DFT results

According to r²SCAN, intermetallic EuNiIn2 [Cmcm] has a calculated band gap of 0.00 eV. At the a fit to the RPA's screening (on r2SCAN's bands) level, ordered ZnTe0.75S0.25 [P-43m] shows an inverse range of the screening of 1.20 Å⁻¹. At the r2SCAN+rVV10 level, cesium rubidium indium bromide (Cs2Rb5In2Br9) [Amm2] shows a density of 3.47 g/cm³, an energy above competing phases of 87 meV/atom and a cohesive energy of 2.99 eV/atom. At the r2SCAN+rVV10 level, rocksalt potassium fluoride (NSP calculation) shows a formation energy of -2.97 eV/atom. Experimentally, KF (Fm-3m) has a formation enthalpy of -134.5 kcal/mol (from solid metal and gaseous halogen). According to r²SCAN, WMnP [Pnma] has a formation energy of -0.31 eV/atom. According to r²SCAN, Ba2RhO4 [I4/mmm] (remark: the magnetic order is undecided) has a largest atomic moment of 0.59 μB, a magnetisation of 0.12 T, a size of the spin polarisation at Fermi level of 85 % and a lead of parallel spins over the best other order of 0.0 meV per magnetic atom. According to HSE, potassium erbium bromide (KErBr4) [P2/c] (remark: 4f levels left out) has a calculated band gap of 5.58 eV. At the r2SCAN+U level, BaNiSb2O6 [R3] shows a formation energy of -1.84 eV/atom. According to r2SCANh, Y3CuGeS7 [P6_3] has a calculated band gap of 2.81 eV. Experimentally, it has a band gap of 2.12 eV (hexagonal, approximate). According to DD-RSH-CAM with spin-orbit coupling, Ag2CdGeS4 [I-42m] has a calculated excess of the least direct gap over the band gap by DD-RSH-CAM of 0.00 eV. According to r2SCAN+U, V2O3 [C2/m] (remark: the magnetic order is undecided) has a largest atomic moment of 1.72 μB, a magnetisation of 0.00 T, a size of the spin polarisation at Fermi level of 0.0 % and a lead of parallel spins over the best other order of -6 meV per magnetic atom. Measurements on V2O3 (phase not stated) find an ordered moment of 1.2 μB (for V, antiferromagnetic phase). According to r²SCAN, SrB2C4 [Cmcm] has a density of 3.03 g/cm³, a cohesive energy of 6.68 eV/atom and a states at Fermi level of 0.01 per eV per atom. According to optB86b-vdW, actinium oxybromide [P4/nmm] has a volume of 23.0 Å³/atom. Experiment gives it a volume of 22.62 Å³/atom (diffraction). According to r²SCAN, K5Cu4O7(O2) [P1] has a volume of 17.4 Å³/atom. At the r2SCAN+U level, nickel iron titanium oxide (NiFe4Ti3O12) [P1] (remark: the magnetic order is undecided) shows a net magnetic moment of 0.00 μB/atom. At the r²SCAN level, MgAu2O4 [I41/a] shows a net magnetic moment of 0.00 μB/atom. According to r2SCAN+U, ZrMoI2Br4 [C2/m] has a volume of 35.6 Å³/atom. According to r²SCAN, cesium nickel oxide (Cs2NiO2) [I4/mmm] has a volume of 26.3 Å³/atom. At the G0W0@r2SCAN level, TlGaO2 [I-42d] (start: r²SCAN) shows a least direct gap by G0W0 from r2SCAN of 3.97 eV and an excess of the least direct gap over the band gap by G0W0 from r2SCAN of 0.00 eV. At the r²SCAN level, Ba2MnZn2P2O2 [I4/mmm] (remark: the magnetic order is undecided) shows a largest atomic moment of 3.93 μB, a magnetisation of 0.00 T, a size of the spin polarisation at Fermi level of 0.0 % and a lead of parallel spins over the best other order of -2 meV per magnetic atom. At the r2SCAN+rVV10 level, sodium niobium telluride (NaNbTe2) [P6_3/mmc] shows a net magnetic moment of 0.00 μB/atom. According to HSE06+D3, Pd3TeO6 [R-3m] has a net magnetic moment of 0.00 μB/atom. At the r²SCAN level, Os3As2P4 [Pnnm] shows a density of 10.03 g/cm³, an energy above competing phases of 20 meV/atom and a cohesive energy of 5.33 eV/atom. At the HSE level, Li5Co2F12 [P312] shows a band gap by HSE06 of 3.23 eV.